In3B2N5 (#160) / r2SCAN+SOC / hole mass (harmonic mean over directions) 0.252 m_e
HfSiC2 (P3m1), +1.5% shear strain between [1-100] and [0001] / DFT (LDA) / computed band gap 1.0 eV
AuCd (#194) / DFT-PBE / energy of formation -0.2 eV/atom; vs lab value: AuCd (phase not stated): formation enthalpy -9.28 kcal/mol (298.15 K)
Ru2AsTe (#25) / DFT (LDA) / density of states within about 0.2 eV of the Fermi level 0.491 states/eV per atom / mean Fermi velocity 3.683 10⁵ m/s
lead(IV) sulfide (#140), (100)-plane biaxial strain: -1% / SCAN / volume 23 Å³/atom
WTiS2Te2 (#187), at 6 gigapascals / PBE+D3(BJ) / computed band gap 0.0 eV
NbTiGeSi3 (C2) / PET-MAD-S 1.6 (machine-learned potential) / shear modulus (Hill average) 116.2 GPa / Young's modulus (Hill average) 273.9 GPa
magnesite (magnesium carbonate) (#167) / MACE-MPA-0 (machine-learned potential) / volume 10 Å³/atom; vs lab value: volume 9.32 Å³/atom (diffraction)
wurtzite AlAs (P63mc) / r2SCAN+rVV10 / volume 23 Å³/atom; vs lab value: AlAs (F-43m): volume 22.67 Å³/atom (diffraction)
Ba2OCl2 (#65) / DFT-r2SCAN / computed smallest direct gap 3.655 eV
TiMoCo2 (Fm-3m) / DFT-PBE / volume 13 Å³/atom
Ti4VC2N3 (#160) / DFT-PBEsol / density of states within about 0.2 eV of the Fermi level 0.393 states/eV per atom
Ti2TaNbSi2Ge2 (#25), (010)-plane biaxial strain: +1% / PET-OMAD-S (machine-learned potential) / volume 16 Å³/atom
HfZr2TiO8 (#111), (001)-plane biaxial strain: +0.75% / DFT-PBEsol / computed smallest direct gap 3.285 eV
NbSnS4 (#164) / r2SCAN+rVV10 / density of states within about 0.2 eV of the Fermi level 0.374 states/eV per atom / shear modulus (Hill average) 27.02 GPa / Young's modulus (Hill average) 66.50 GPa / elastic constant C11 151.0 GPa / elastic constant C12 39.00 GPa / elastic constant C13 11.83 GPa
CePtSi2 (Cmcm), -0.5% biaxial strain in the (100) plane / DFT-PBE / longest distance from Si to its first shell of neighbours 2.439 Å / strain normal to the (100) plane 0.465 %
TiCoGe2 (#31) / DFT-PBE / computed band gap 0.0 eV
Mg2SnGeO6 (#146) / revPBE+D3(BJ) / energy of formation -2.0 eV/atom
Hf2SSe3 (#156) / PBE+D3(BJ) / volume 24 Å³/atom
Ca4PBiO (#107) / MACE-MPA-0 (machine-learned potential) / shear modulus (Hill average) 32.81 GPa / Young's modulus (Hill average) 79.65 GPa / elastic constant C11 87.94 GPa / elastic constant C12 32.87 GPa / elastic constant C13 20.58 GPa / elastic constant C33 93.74 GPa
CuAu-ordered InGaSb2, (001)-plane biaxial strain: +0.5% / CHGNet 0.3.0 (machine-learned potential) / volume 33 Å³/atom
LaScIn2O6 (#164) / WC / computed band gap 1.9 eV
NiAuMg2 (P4/mmm), -0.5% biaxial strain in the (110) plane / revPBE / density of states within about 0.2 eV of the Fermi level 0.439 states/eV per atom / mean Fermi velocity 6.749 10⁵ m/s
iron (#225) / DFT (LDA) / elastic constant C44 289.1 GPa
HfGeSi2O8 (#44), (001)-plane biaxial strain: +2% / GLLB-SC / mean electron mass 0.41 m_e
Na2Cr2O3F2 (#12) / PBE+U / energy of formation -2.3 eV/atom
PbSi3Ge4 (#156), (0001)-plane biaxial strain: -3% / revPBE / density of states within about 0.4 eV of the Fermi level 0.195 states/eV per atom
K2TaNbO6 (#123), [100]–[001] shear strain: +2.4% / DFT-PBEsol (remark: doubtful) / hole mass (harmonic mean over directions) 1.457 m_e
GeSiN2O (#4), (100) biaxial strain, ε∥ = +2.25%, ε⊥ = 0 / GW (G₀W₀@PBE) / computed band gap 5.2 eV
BaSrZrPbO6 (#216) / DFT-PBEsol / energy of formation -2.6 eV/atom
wurtzite indium(III) phosphide (#186) / GFN1-xTB (tight binding) / shear modulus (Hill average) 25.63 GPa / Young's modulus (Hill average) 68.27 GPa / energy relative to the zinc blende structure 12.61 meV/atom / Poisson's ratio (Hill average) 0.332 / Vickers hardness (empirical estimate) 3.870 GPa / longitudinal speed of sound in a polycrystal 4.742 km/s; vs lab value: InP (F-43m): shear modulus 34.3 GPa (isotropic average of measured elastic constants), Young's modulus 95 GPa (polycrystal), microindentation hardness 4.1 GPa, longitudinal speed of sound 4.99 km/s; InP (zincblende, F-43m): Poisson's ratio 0.369 (single crystal, 300 K, stress and transverse strain within {111} plane, from measured elastic constants, ultrasonic wave velocities)
LaY (#187), at 4 gigapascals / DFT-PBEsol / density of states within about 0.2 eV of the Fermi level 1.509 states/eV per atom